DFT results

When beta-TiPt is calculated with DFT-PBE, the heat of formation is -0.79 eV/atom.
When ZrMoS4 [#187] is calculated with GFN1-xTB (tight binding) (remark: doubtful: it relaxed to a cell whose proportions differ from the given one's by over 8%), the bulk modulus K is 53 GPa.
We ran PW91 on RuCoAl2 [#139] ([100] axis strained uniaxially by +2%) and found that its calculated electronic band gap is 0.00 eV.
When PdPtNi2O4 [#12] ((100) biaxial strain, ε∥ = +2.4%, ε⊥ = 0) is calculated with DFT (LDA), the mean nearest-neighbour distance is 1.939 Å, the shortest Pd–neighbor distance in the first coordination shell is 1.984 Å and the maximum distance from Pd to its first-shell neighbors is 1.984 Å.
When cupric sulfide (CuS) [#216] is calculated with r2SCAN+D3(BJ), the DOS near EF (about ±0.2 eV) is 0.781 states/eV per atom, the ⟨vF⟩ is 5.156 10⁵ m/s and the E − E(P63/mmc) is 20.58 meV/atom.
When RbAlSiO4 [P63] (+3% uniaxial strain along [11-20]) is calculated with DFT-PBE, the electron effective mass m* is 0.46 mₑ.
We ran DFT-PBE on Cd4S3Se [#156] (remark: without LO-TO splitting) and found that its highest-frequency Γ mode without LO–TO splitting is 279 1/cm.
When calcium carbonate (CaCO3) [#62] (biaxially strained by +2% in the (010) plane) is calculated with DFT (LDA), the calculated minimum direct band gap is 4.525 eV.
We ran DFT-r2SCAN on Lu2NiSi4O12 [#12] and found that its net spin moment is 0.10 μB per atom.
When Sc2FeSe4 [#227] is calculated with PET-OMat-S (machine-learned potential), the minimum optical phonon frequency ω_min at the Γ point (imaginary modes negative) is 58.19 1/cm.
When TaNb4CN4 [#38] is calculated with optB88-vdW, the DOS near EF (about ±0.2 eV) is 0.327 states/eV per atom.
We ran DFT-PBE on Li2TaPO6 [#83] (under an applied pressure of 4 GPa) and found that its minimum optical phonon frequency ω_min at the Γ point (imaginary modes negative) is -514.1 1/cm.
When Na3Li2Cl5 [#12] is calculated with DFT-PBE, the minimum optical phonon frequency ω_min at the Γ point (imaginary modes negative) is -55.22 1/cm.
We ran DFT-PBEsol on TiPdGe [#189] (biaxially strained by -3% in the (0001) plane) and found that its DOS near EF (about ±0.2 eV) is 0.580 states/eV per atom, its strain energy Es is 20.00 meV/atom and its average in-plane stress (σxx + σyy)/2 (tensile > 0) is -7.521 GPa.
When W3MoO12 [#107] ((100) biaxial strain, ε∥ = +1.5%, ε⊥ = 0) is calculated with DFT-PBEsol, the strain energy Es is 7.759 meV/atom and the average in-plane stress (σxx + σyy)/2 (tensile > 0) is 6.070 GPa.
When AgAu2N [#123] is calculated with DFT (LDA) (remark: doubtful: it includes the strain energy of another functional's geometry), the heat of formation is 0.75 eV/atom.
We ran BLYP+SOC on zinc-blende aluminium antimonide (under an applied pressure of 0.5 GPa) (remark: doubtful: it includes the strain energy of another functional's geometry) and found that its relative enthalpy (H − H_wurtzite) is -11.00 meV/atom.
When Fe2PdNiB2 [#42] (in the Fe2CoNiB2 lattice) is calculated with DFT-PBE, the DOS near EF (about ±0.2 eV) is 0.715 states/eV per atom, the spin polarization near EF is -17.36 % and the largest on-site spin moment is 1.819 μ_B.
When Pb4SnS2Te3 [#12] (biaxially strained by +1% in the (001) plane) is calculated with DFT-PBE (remark: doubtful: the gap is so narrow that the bands may be crossed or inverted), the calculated minimum direct band gap is 0.149 eV.
We ran DFT (LDA) on trigonal potassium germanium fluoride and found that its cell volume per atom is 12.8 Å^3/atom. Experimentally, it has a volume of 14.13 Å³/atom (diffraction).
When a 2D sheet of Ge2SSe (+1% in-plane uniaxial strain perpendicular to the shortest lattice vector) is calculated with CHGNet 0.3.0 (machine-learned potential) (remark: doubtful: it relaxed to a cell whose proportions differ from the given one's by over 8%), the minimum optical phonon frequency ω_min at the Γ point (imaginary modes negative) is 59.93 1/cm.
When LaYAl2O6 [#123] is calculated with DFT-PBE, the cell parameter a is 5.333 Å, the lattice parameter c is 3.761 Å, the density is 5.864 g/cc, the mean nearest-neighbour distance is 2.037 Å, the shortest La–neighbor distance in the first coordination shell is 2.666 Å and the maximum distance from La to its first-shell neighbors is 2.688 Å.
We ran DFT-PBEsol on NaBaNbBiO6 [#216] and found that its calculated electronic band gap is 0.00 eV.
We ran DFT-r2SCAN on FeCo3 [#221] (remark: doubtful) and found that its ⟨vF⟩ is 4.735 10⁵ m/s.